First-principles data

compound; space group; case; functional; volume [Å³/atom]; measured
zinc-blende OZn; -; -; optB88-vdW+U; 11; OZn (P63mc): volume 11.90 Å³/atom (293 K, diffraction)
ordered In0.5Ga0.5N; #156; -; DFT (PBEsol); 13; -
Ge2Sc2Te5; #164; -; rev-vdW-DF2; 29; -
Cd5HgTe6; #164; -; MACE-MPA-0 (machine-learned potential); 29; -
CsF6HfTl; #156; -; PET-MAD-S 1.6 (machine-learned potential); 18; -
HfP4W2Zr; #25; (010) biaxial strain, ε = -0.75%; CHGNet 0.3.0 (machine-learned potential); 16; -
ordered PbSe0.8Te0.2; #12; under 0.5 GPa pressure; DFT (PBEsol); 29; -
PbSe2Zn; #156; under 1 GPa pressure; PET-OMAD-S (machine-learned potential); 28; -
La2ScAlO6; R-3; +1% biaxial strain in the (0001) plane; PET-OMat-S (machine-learned potential); 12; -
In3Ga3Al2P8; P3m1; -; DFT (PBE); 23; -
wurtzite ClLi; -; -; WC; 21; ClLi (Fm-3m): volume 17.00 Å³/atom (diffraction)
Zn3MoN4; Pmn21; -; r2SCAN meta-GGA; 12; volume 12.33 Å³/atom (295 K, diffraction)